First-principles data

When orthorhombic Be31CoO32 in Fmm2 is calculated with r²SCAN, the calculated electronic band gap is 2.50 eV.
We ran r²SCAN on monoclinic Cd24Zn7CoO32 in Cm and found that its calculated density is 6.44 g/cc, its ΔE vs. competing phases is 64 meV per atom, its cohesive energy of the solid is 3.33 eV per atom and its DOS(EF) is 0.10 per eV per atom.
We ran r2SCAN+rVV10 on monoclinic AgAuTe in C2/m and found that its ΔHf is -0.06 eV per atom.
When interstitial Al in AgIn3P2Te2 in P-4m2 is calculated with r2SCAN+rVV10 (remark: with one In atom pushed out of its site), the effective volume of one added aluminum atom is 19.2 Å³.
When tetragonal MgCdSi2P4 in I-4 is calculated with the study of doping limits (r2SCAN, against HSE06's band edges), the EC − EF at the n-type doping limit is -0.21 eV, the EF − EV at the p-type doping limit is 0.25 eV and the lower of the n-type and p-type doping limits is -0.21 eV.
We ran r²SCAN on the (201) surface plane of tetragonal Ti2WSi2 in P4/mbm and found that its surface energy γ is 2.35 J/m^2.
We ran HSE on monoclinic lanthanum stannate in P2_1/c and found that its calculated electronic band gap is 3.60 eV. Experimentally, La2Sn2O7 (pyrochlore, Fd-3m) has a band gap of 4.5 eV.
We ran HSE on rhombohedral MgVO2 in R-3m and found that its total magnetic moment per atom is 0.00 Bohr magnetons per atom.
We ran RPBE on the (101) surface plane of monoclinic Cu2Ga2TeS3 in C2 and found that its C adsorption energy (RPBE) is 4.13 eV.
When Cl in dilute solid solution in cubic ScHf3N4 in Pm-3m is calculated with GGA-PBEsol, the enthalpy of solution of Cl substituting for N is 0.93 eV, the ΔH_sol(Cl on N site) at saturation is 3.57 eV and the change in supercell volume on replacing one nitrogen atom with chlorine is 10.2 Å³.
We ran HSE on inverse spinel dizinc stannate in Imma and found that its calculated min. direct gap is 2.86 eV, its calculated band gap with SOC is 2.86 eV, its calculated density is 6.39 g/cc and its ΔE vs. competing phases is 19 meV per atom. In the lab, Zn2SnO4 (spinel, Fd-3m) shows a density of 6.393 g/cm³ (X-ray density).
When the (10-12) surface plane of hexagonal barium chloride phosphate in P6_3/m is calculated with r²SCAN, the ionisation energy is 4.69 eV.
When monoclinic Sr5Ga6O14 in P2_1/c is calculated with r2SCAN+rVV10, the G-modulus is 39 GPa and the modulus of elasticity in tension is 105 GPa.
We ran r2SCANh on cubic Tl3NbTe4 in I-43m and found that its total magnetic moment per atom is 0.00 Bohr magnetons per atom.
When monoclinic Ca2Sn3O8 in C2/m is calculated with r2SCAN+rVV10, the bulk elastic modulus is 125 GPa.
We ran GGA-PBEsol on orthorhombic ZrIrZn in Cmcm and found that its G-modulus is 74 GPa and its modulus of elasticity in tension is 196 GPa.
We ran r²SCAN on LuAu2 in I4/mmm and found that its ΔHf is -0.92 eV per atom.
We ran r2SCAN+rVV10 on Zn3N2 in Ia-3 and found that its calculated density is 6.55 g/cc and its cohesive energy of the solid is 3.00 eV per atom. In the lab, it shows a density of 6.22 g/cm³ (cubic, 298 K).
We ran r²SCAN on monoclinic LuFe10Si2 in C2/m and found that its G-modulus is 71 GPa and its modulus of elasticity in tension is 181 GPa.
When the (210) surface plane of half-Heusler LiGaSn in F-43m is calculated with r2SCAN+rVV10, the work function is 3.89 eV.
We ran the study of adsorption in HSE06 (starting from r2SCAN's structures) on the (0001) surface plane of hexagonal Pd6Cu7 in P6_3/mmc (remark: on one of two sides that nearly tie) and found that its adsorption energy E_ads of H at the HSE06 level is -0.36 eV and its HSE06-calculated ΔE_H* − ΔE_CO* is 1.04 eV.
We ran r²SCAN on tetragonal Ca16Al23SbO52 in I-4 and found that its atomic volume is 14.9 Å3/atom.
When orthorhombic BaSrSb3 in Pnna is calculated with r2SCAN+rVV10, the total magnetic moment per atom is 0.00 Bohr magnetons per atom.
When monoclinic PbGe3S4 in Pm is calculated with r2SCAN+rVV10, the G-modulus is 24 GPa and the modulus of elasticity in tension is 59 GPa.
When the (110) surface plane of tetragonal SrLaFeO4 in I4mm is calculated with the study of adsorption in HSE06+D4 (starting from r2SCAN's structures), the OH adsorption energy (HSE06+D4) is 0.08 eV.
We ran r²SCAN on a neutral Pd-site vacancy (VPd) in triclinic Mg2Pd5Pt4 in P-1 (palladium-rich environment) and found that its E_f is 1.03 eV.
When tetragonal NbRh in P4/mmm is calculated with r²SCAN, the atomic volume is 15.6 Å3/atom. Measurements on it find a volume of 15.38 Å³/atom (diffraction).
When Ca12Be17O29 in F-43m is calculated with HSE, the calculated min. direct gap is 5.05 eV.
We ran r2SCAN+U on monoclinic CaFe2(PO4)2 in P2_1/c and found that its largest atomic magnetic moment is 3.43 Bohr magnetons, its spontaneous magnetization is 0.00 T and its E(lowest non-FM order) − E(FM) is -3 meV per magnetic atom.
When rhombohedral Ag2SeCl6 in R-3 is calculated with r2SCAN+D4, the atomic volume is 23.6 Å3/atom.
When the (111) surface of Hf2CoAs in P21/m is calculated with r²SCAN, the work function is 4.03 eV.
We ran HSE on MgSb2O6 in Pbcn and found that its calculated min. direct gap is 2.51 eV. As measured, MgSb2O6 (P42/mnm) has an optical gap of 4.3 eV (powder, optical).